| Crystal | Symmetry | System | Functional | Remark | Result | experiment |
|---|---|---|---|---|---|---|
| AlGa6N3Sb4 | Imm2, no. 44 | same cell size and shape as Ga6AlN3As4 | DFT-r2SCAN | - | mean distance to the nearest neighbour 2.188 Å; mean distance from the Sb site to its 4 nearest neighbours 2.459 Å | - |
| zincblende HgTe | - | ε_biax = -1% in the (110) plane | B1WC | - | volume 33.8 Å³/atom | unstrained HgTe (F-43m): volume 33.85 Å³/atom (diffraction) |
| InB3N4 | Amm2, no. 38 | ε_biax = -0.75% in the (010) plane | mTASK | - | electron effective mass 0.40 m_e | - |
| Ti2RuNiAs2 | I-42d | - | DFT-PBEsol | - | volume 15.6 Å³/atom | - |
| C18H10Cl2As2O4 | P21/c, no. 14 | - | PBEsol+D3(BJ) | - | density of states within about 0.4 eV of the Fermi level 0.071 states/eV per atom | - |
| CuPd5 | Cmmm, no. 65 | ε_biax = +0.75% in the (001) plane | DFT-r2SCAN | - | volume 14.5 Å³/atom | - |
| Ca4SrBaP2As2 | I4mm, no. 107 | - | DFT-PBEsol | doubtful | hole mass (harmonic mean over directions) 1.548 m_e | - |
| PdTa2 | I4/mcm, no. 140 | - | rSCAN | - | theoretical band gap 0.00 eV | - |